LDA run on CoPS3 in C2/m finished: calculated band gap = 0.00 eV
HSE06@PBE run on ordered Cd0.5Zn0.5S0.75Se0.25 in P3m1, -3% (0001) biaxial strain finished: calculated band gap = 1.51 eV
LDA run on Sn2SbS2I3 in Cmcm, +3% (010) biaxial strain finished: calculated band gap = 0.37 eV [experiment: unstrained Sn2SbS2I3 (Cmcm): band gap = 1.5 eV (photoconductivity)]
HSE06 run on Mg2CaHgO4 in R3m, at 15 GPa finished: calculated band gap = 2.84 eV
PBE0@PBE run on ordered Ge1.5Si1.5N4 in R3, -4.5% (0001) biaxial strain, out-of-plane dimension fixed finished: calculated band gap = 5.88 eV
HSE06@PBE run on CuPt-ordered In0.5Al0.5P in R3m, -2.4% (0001) biaxial strain finished: calculated band gap = 1.78 eV [experiment: In0.5Al0.5P (zincblende random alloy, F-43m): smallest direct gap = 2.6 eV (film, low-temperature optical absorption)]
r²SCAN run on TaW3Ge2Si6 in C2/m finished: calculated band gap = 0.00 eV
HSEsol run on YNaOS in Pmm2 finished: calculated band gap = 2.91 eV